Simulation summary

With r²SCAN+rVV10, we obtain for AcUS$_{4}$ (C2/c, monoclinic) a mean atomic volume of 26.4 Å^3/atom. With r²SCAN, we obtain for ZrFeZn$_{2}$ (Cmcm, orthorhombic) a mean atomic volume of 15.7 Å^3/atom. With r²SCAN, we obtain for BaLaPd$_{2}$Zn$_{2}$ (P$\bar{3}$m1, trigonal) a mean atomic volume of 24.6 Å^3/atom. With r²SCAN+rVV10, we obtain for GdSbTe$_{3}$ (R3m, rhombohedral) a mean atomic volume of 33.7 Å^3/atom. Calculations on LaPt4Zn (Cmmm) with r²SCAN yield a mean atomic volume of 18.3 Å^3/atom. Calculations on FeCr(PO$_{4}$)$_{2}$ (P2$_{1}$/m, monoclinic) with r²SCAN+U yield a mean atomic volume of 11.1 Å^3/atom. Calculations on Fr$_{2}$AgMoCl$_{6}$ (Fm$\bar{3}$m, cubic) with r²SCAN+U+rVV10 yield a mean atomic volume of 28.1 Å^3/atom. Calculations on Cd2ZrSnO6 (R3) with r²SCAN yield a mean atomic volume of 12.7 Å^3/atom. With r²SCAN+rVV10, we obtain for La$_{4}$RhPtBr$_{2}$ (P2/m, monoclinic) a mean atomic volume of 29.9 Å^3/atom. Calculations on AgRuCl$_{4}$ (P$\bar{1}$, triclinic) with r²SCAN+rVV10 yield a mean atomic volume of 22.3 Å^3/atom. Calculations on tetragonal RbK2Hg2Br7 (#139) with r²SCAN+rVV10 yield a mean atomic volume of 34.3 Å^3/atom. Calculations on LaMnInSe$_{3}$ (P2$_{1}$/m, monoclinic) with r²SCAN+rVV10 yield a mean atomic volume of 27.5 Å^3/atom. With r²SCAN, we obtain for RbAg$_{5}$Se$_{3}$ (P4/nbm, tetragonal) a mean atomic volume of 22.9 Å^3/atom. When it is measured, the volume is 22.83 Å³/atom (diffraction). Calculations on Ba$_{4}$PtCu$_{3}$ (Pmm2, orthorhombic) with r²SCAN yield a mean atomic volume of 32.0 Å^3/atom. With r²SCAN, we obtain for SrMg$_{2}$PtIn (I4mm, tetragonal) a mean atomic volume of 24.8 Å^3/atom. With r²SCAN, we obtain for Sr2Pt4Sn3As (P-4m2) a mean atomic volume of 22.6 Å^3/atom. Calculations on Ca$_{3}$Ag$_{2}$Ge$_{4}$ (C2/m, monoclinic) with r²SCAN yield a mean atomic volume of 22.7 Å^3/atom. Calculations on RbCuPu$_{2}$Se$_{4}$ (Cmcm, orthorhombic) with r²SCAN+rVV10 yield a mean atomic volume of 27.1 Å^3/atom. With r²SCAN, we obtain for K$_{2}$PuW$_{3}$O$_{12}$ (R$\bar{3}$m, rhombohedral) a mean atomic volume of 16.2 Å^3/atom. With r²SCAN+rVV10, we obtain for YScBiSe (R3m, rhombohedral) a mean atomic volume of 25.4 Å^3/atom. Calculations on YMg$_{2}$P$_{2}$ (P$\bar{3}$m1, trigonal) with r²SCAN yield a mean atomic volume of 20.5 Å^3/atom. With r²SCAN, we obtain for WMoCo (Fddd, orthorhombic) a mean atomic volume of 13.9 Å^3/atom. With r²SCAN, we obtain for Hf2TiNi2Pd2As4 (Pm) a mean atomic volume of 16.6 Å^3/atom. Calculations on K$_{5}$CuO$_{2}$(CO$_{3}$) (Aem2, orthorhombic) with r²SCAN yield a mean atomic volume of 20.2 Å^3/atom.